We ran PBEsol on CoAuGe2 (Pmn21) (-1.5% uniaxial strain along [100]) and found that its calculated band gap Eg is 0.0 eV. We ran HSE06@PBE on Ca6CN2Te (P4/mmm) and found that its calculated band gap Eg is 1.1 eV. When Bi2Te2S (R-3m) (+2.4% isotropic strain within the (0001) plane) is calculated with rev-vdW-DF2, the calculated band gap Eg is 0.0 eV. Measurements on unstrained Bi2Te2S (R-3m) find a band gap of 0.22 eV (polycrystal, from the Seebeck coefficient against temperature). When a sheet of CoCl2 (+4% uniaxial strain along a shortest lattice vector) is calculated with r2SCAN, the calculated band gap Eg is 1.6 eV. When cubic SrF2 (-1.6% isotropic strain within the (110) plane) is calculated with GW (G0W0@PBE), the calculated band gap Eg is 10.2 eV. When ordered Hf0.25Ti0.75O2 (P2/m) (-1% isotropic strain within the (100) plane) is calculated with PBE+U, the calculated band gap Eg is 2.4 eV. We ran HSE06@PBE on PbF2 (Fm-3m) and found that its calculated band gap Eg is 5.6 eV. In the lab, it shows a band gap of 5.84 eV (298 K, reflectance). When alpha-BiI (relaxed from C2/m polymorph 2) is calculated with HSE06@PBE, the calculated band gap Eg is 0.9 eV. As measured, it has a band gap of 0.17 eV (roughly, a direct gap, at 80 K, by angle-resolved photoemission, on a single crystal). When SnGe4SeTe4 (R3m) (ε_[0001] = +1.5%, uniaxial) is calculated with HSEsol, the calculated band gap Eg is 0.7 eV. We ran GW (G0W0@LDA) on tetragonal PbTiO3 (P4mm) and found that its calculated band gap Eg is 3.5 eV. We ran HSEsol on In5Al2PAs6 (Imm2) and found that its calculated band gap Eg is 1.0 eV. We ran PBE on HfSi2N4 (P21/m) and found that its calculated band gap Eg is 2.3 eV. When Cd2Mg6S5Se3 (P3m1) (-1.5% isotropic strain within the (0001) plane) is calculated with PBE0@PBE, the calculated band gap Eg is 3.0 eV. When a sheet of Sb2Se2Te is calculated with HSE06@PBE, the calculated band gap Eg is 1.1 eV. When cubic BaSnO3 is calculated with GW (G0W0@LDA), the calculated band gap Eg is 2.4 eV. As measured, BaSnO3 (Pm-3m) has a band gap of 3.1 eV (perovskite). When ScAlO3 (R32) is calculated with r2SCAN0, the calculated band gap Eg is 7.6 eV. We ran HSE06@PBE on SnSSe (Cm) (+2.4% isotropic strain within the (100) plane) and found that its calculated band gap Eg is 1.1 eV. Measurements on SnSSe (alloy, P-3m1) find a band gap of 1.59 eV (nanostructure, diffuse reflectance). When ordered Al2S1.5Se1.5 (P2/m) is calculated with HSE06@PBE, the calculated band gap Eg is 1.3 eV. We ran HSE06@PBE on an atomically thin sheet of GaS (uniaxial ΔL/L0 = -0.5% along the in-plane direction orthogonal to a shortest lattice vector) and found that its calculated band gap Eg is 3.3 eV. We ran PBE on MgCdSn2O4 (Pm) and found that its calculated band gap Eg is 0.7 eV. When ordered Sb2Se1.5Te1.5 (Pm) is calculated with PBE+D3(BJ), the calculated band gap Eg is 0.5 eV. Experimentally, Sb2Se1.5Te1.5 (alloy) has an optical gap of 0.09 eV (optical properties). We ran GW (G0W0@PBE) on AlCl3 (R-3c) and found that its calculated band gap Eg is 5.5 eV. When α-LiGaO2 (R-3m) (-1.5% uniaxial strain along [0001], other dimensions held) is calculated with GW (G0W0@PBE), the calculated band gap Eg is 6.2 eV. Experiment gives LiGaO2 (Pna21) an optical gap of 5.6 eV (at an unstated temperature, on a sample made by ion exchange). We ran GW (G0W0@PBE) on HfSiO4 (Cmmm) (-2% isotropic strain within the (001) plane) and found that its calculated band gap Eg is 3.9 eV. Experimentally, unstrained HfSiO4 (amorphous) has a band gap of 6.0 eV. We ran PBEsol on an atomically thin sheet of WMoS2Se2 (+1.6% in-plane biaxial strain) and found that its calculated band gap Eg is 1.6 eV. When InAl3P2As2 (Pmm2) (ε_[100] = -1.6%, uniaxial) is calculated with HSE06@PBE, the calculated band gap Eg is 1.6 eV. When NiAs-type AlAs (at a pressure of 4 GPa) is calculated with PBE, the calculated band gap Eg is 0.0 eV. Measurements on AlAs (F-43m) at ambient pressure find a band gap of 2.16 eV. When ordered MgS0.25Se0.75 (Pm) is calculated with r2SCAN, the calculated band gap Eg is 3.5 eV. We ran PBE on β-Ge3N4 (P6_3/m) (+1% isotropic strain within the (0001) plane) and found that its calculated band gap Eg is 1.6 eV. We ran GW (G0W0@PBE) on ordered Ga0.5Al0.5N (P3m1) (-1.6% isotropic strain within the (11-20) plane) and found that its calculated band gap Eg is 4.0 eV. When Hf2Ta3NbC6 (Pm) is calculated with r2SCAN+SOC, the calculated band gap Eg is 0.0 eV. When defect chalcopyrite ZnGa2Se4 is calculated with LDA, the calculated band gap Eg is 1.4 eV. Experiment gives it a band gap of 2.2 eV (defect chalcopyrite, 298 K, approximate).